Within r²SCAN + spin-orbit coupling, CrPS4 [C2/m] is found to have a Cr orbital moment for magnetization along the b axis of -0.015 μ_B and a m_orb(Cr) for M ∥ [0.79 0 1] of -0.015 μ_B.
Within r²SCAN+U+rVV10, Na2CuHgBr6 [P1] is found to have an EFG V_zz (Hg) of -38.6 ×10²¹ V/m² and a Hg-site field-gradient asymmetry parameter of 0.09.
the Pd-Au-Bi compound PdAu2Bi6 [P21/c] was studied in r²SCAN+rVV10, where its Pd-site field-gradient asymmetry parameter equals 0.31, its EFG V_zz (Au) equals 8.96 ×10²¹ V/m² and its Au-site field-gradient asymmetry parameter equals 0.48.
Within DFT (r2SCAN), Ca4YO(BO3)3 [Cm] (at 300 kelvin) is found to have a percent 4-phonon contribution to τ⁻¹ of heat-carrying phonons of 24 and a percentage contribution of tunneling to thermal conductivity of 30.
Within r²SCAN+rVV10 with HSE06 band edges, La2SiO5(100) contacted by TbZn(110) (remark: this method failed a lab check: a barrier's change between two metals on one substrate; 4f levels left out) is found to have an n-SBH of 1.47 eV.
A substitutional Mn impurity at the Zr site in tetragonal ZrO2 was studied in r²SCAN with HSE06 band edges, where its zero-phonon line energy E_ZPL for capture of a hole by the defect with charge -2 equals 3.01 eV, its structural relaxation energy after a defect of charge -2 captures a hole equals 1.21 eV, its mean phonon energy of the q → q + 1 hole-capture transition with q = -2 equals 46 meV, its lower bound on the Huang–Rhys factor S for hole capture in charge state -2 equals 26.5, its ΔE_b (classical, nonradiative hole capture, q = -2) equals 0.67 eV and its photoluminescence peak energy for radiative recombination of a valence-band hole with the defect in charge state -2 equals 1.81 eV.
the sodium niobium sulfide NaNbS2 [P63/mmc] was studied in r²SCAN shifted to the HSE06 gap, where its absorption coefficient at 589 nm from direct transitions equals 21 per μm.
MnRuSe2 [P-4m2] was studied in r²SCAN+rVV10, where its root-mean-square displacement of Mn along one axis at 298 K equals 0.098 angstrom, its root-mean-square displacement of Ru along one axis at 298 K equals 0.095 angstrom and its root-mean-square displacement of Se along one axis at 298 K equals 0.104 angstrom.
Within r²SCAN+U shifted to the HSE06 gap, CaMoO3 [C2/c] is found to have a real refractive index (589 nm) of 1.69.
A substitutional La impurity at the Ca site in calcium vanadium oxide Ca2V2O7 [C2/m] (in the growth environment that most promotes this defect) was studied in r²SCAN with HSE06 band edges (remark: further charges may be stable), where its formation energy at the VBM for charge state 0 equals 0.73 eV.
Cr(O2)F2 [C2/m] was studied in r²SCAN+rVV10, where its electron effective mass along c equals 0.65 m₀ and its effective electron mass in the b direction equals 3.0 m₀.
Within r²SCAN + spin-orbit coupling, WMo2Te4Se2 [P3m1] (remark: The undoped crystal's own electrons and holes change the coefficient by 10 μV/K or more up to 10¹⁹ per cm³ at 600 K and up to 10²⁰ at 900 K, and the second set's often at heavier doping and lower temperature too. Those values, of which some even have their sign reversed, hang on the gap, and on giving electrons and holes the same relaxation time. r2SCAN usually makes a gap too narrow. HSE06 gives these bands a gap of 0.71 eV) is found to have a c-axis electrical conductivity per relaxation time σ/τ of the undoped material at 300 K of 2.6e-07 ×10¹⁸ per Ω m s and a c-axis electrical conductivity per relaxation time σ/τ of the undoped material at 900 K of 0.0040 ×10¹⁸ per Ω m s.
the Ca-Ir-Zn-Al compound Ca2Ir2ZnAl [Ibam] was studied in DFT (r2SCAN), where its EFG V_zz (Ir) equals 3.11 ×10²¹ V/m² and its Ir-site field-gradient asymmetry parameter equals 0.82.
Cr4GaC2As [P-6m2] was studied in r²SCAN + spin-orbit coupling, where its magneto-crystalline anisotropy energy density K_MCA equals -0.33 MJ/m³ and its magnetocrystalline energy equals -0.049 meV per magnetic atom.
the XeF2(110)/GeSb2Te4(0001) heterointerface was studied in r²SCAN+rVV10 with HSE06 band edges (remark: this method missed its lab check), where its conduction-band edge of XeF2 above that of GeSb2Te4 equals 0.46 eV.
Within HSE06 + spin-orbit coupling, mobile holes (h⁺) in AgCuCdSnSe4 [I-4] is found to have a largest ratio of power factor to scattering time at 300 K with a thermopower of at least 100 μV/K in magnitude of 7.5 ×10¹⁰ W/(m K² s).
Conduction electrons in SbAsTeSe2 [R3m] was studied in r²SCAN + spin-orbit coupling (remark: The undoped crystal's own electrons and holes change the coefficient by 10 μV/K or more up to 10¹⁹ per cm³ at 600 K and up to 10¹⁹ at 900 K, and the second set's often at heavier doping and lower temperature too. Those values hang on the gap, and on giving electrons and holes the same relaxation time. r2SCAN usually makes a gap too narrow. HSE06 gives these bands a gap of 0.32 eV), where its largest ratio of power factor to scattering time at 600 K with a thermopower of at least 100 μV/K in magnitude equals 43 ×10¹⁰ W/(m K² s).
Within DFT (r2SCAN), the gold zinc germanide Au6Zn8Ge [R-3] is found to have an EFG V_zz (Au) of -6.02 ×10²¹ V/m², an Au-site field-gradient asymmetry parameter of 0.70, a magnitude of the Au quadrupole coupling constant of 79.7 MHz and a highest-frequency Au NQR line of 42.9 MHz.
C12H20AuN3Se [P-1] was studied in r²SCAN+rVV10, where its EFG V_zz (Au) equals -69.4 ×10²¹ V/m², its Au-site field-gradient asymmetry parameter equals 0.19, its magnitude of the Au quadrupole coupling constant equals 918 MHz and its highest-frequency Au NQR line equals 462 MHz.
GeO2 [Ama2] (at 600 kelvin) was studied in DFT (r2SCAN), where its lattice thermal conductivity along the a axis equals 3.2 W/m-K, its κ_L along b equals 2.7 W/m-K and its lattice part of the thermal conductivity along c equals 5.4 W/m-K.
the Fe-Ni-Ir compound Fe2Ni3Ir2 [C2/m] was studied in DFT (r2SCAN), where its EFG V_zz (Ir) equals -4.19 ×10²¹ V/m², its Ir-site field-gradient asymmetry parameter equals 0.06, its magnitude of the Ir quadrupole coupling constant equals 82.7 MHz and its highest-frequency Ir NQR line equals 41.4 MHz.
amorphous Sb17Te83 was studied in DFT (r2SCAN), where its zero-frequency dielectric constant equals 37.674.
Mn on Mg's site in Mg2TeSe [P3m1] (site 1b at 1/3 2/3 0.46, in the growth that favours it most) was studied in r²SCAN+rVV10 with HSE06 band edges, where its formation energy at the VBM for charge state +2 equals 0.56 eV, its formation energy at the VBM for charge state +1 equals -0.11 eV and its formation energy at the VBM for charge state 0 equals 0.10 eV.
K6Co3Cl14 [P1] was studied in r²SCAN+U+rVV10, where its average QTAIM charge of K equals 0.86 e, its average QTAIM charge of Co equals 1.36 e and its average QTAIM charge of Cl equals -0.66 e.
A native Zr interstitial in magnesium zirconium nitride Mg4ZrN4 [P-1] (in the growth environment that most promotes this defect) was studied in r²SCAN with HSE06 band edges (remark: further charges may be stable), where its energy of defect formation with the Fermi level at the gap centre equals 1.71 eV.
Within DFT (r2SCAN), the potassium strontium vanadium oxide K2SrV4O12 [P4/nbm] (at 300 kelvin) is found to have a lattice thermal conductivity along the a axis within a single 100 nm grain of 1.1 W/m-K, a lattice thermal conductivity along the b axis within a single 100 nm grain of 1.1 W/m-K and a lattice thermal conductivity κ_L of an individual 100 nm crystallite along the c axis of 1.5 W/m-K.
the rubidium strontium ruthenium oxide RbSrRuO3 [C2/m] was studied in r²SCAN + spin-orbit coupling, where its magneto-crystalline anisotropy energy density K_MCA equals 0.78 MJ/m³ and its magnetocrystalline energy equals 0.50 meV per magnetic atom.
In the lab, Ba0.5Sr0.5TiO3 (alloy, Pm-3m) shows a smallest direct gap of 3.96 eV (film, optical transmittance). ordered Ba0.5Sr0.5TiO3 [Fm-3m] (structure from r2SCAN relaxation) was studied in evGW0, where its computed E_g^dir equals 3.66 eV.
Sc4CoCu2 [Cmmm] was studied in r²SCAN + spin-orbit coupling, where its Co orbital moment for magnetization along the b axis equals 0.043 μ_B.
Within r²SCAN+rVV10, La6AsP4 [Cmcm] is found to have a net magnetization of 0.0 μB/atom.
Within r²SCAN + spin-orbit coupling, the Mn-Rh-Al compound Mn3RhAl4 [P2/m] is found to have a m_orb(Rh) for M ∥ [1 0 0.41] of 0.003 μ_B.
Within DFT (r2SCAN), ordered VMn2Ge0.5Si0.5 [P4/mmm] is found to have an elastic tensor component C12 of -1.6 GPa and an elastic tensor component C66 of 15.9 GPa.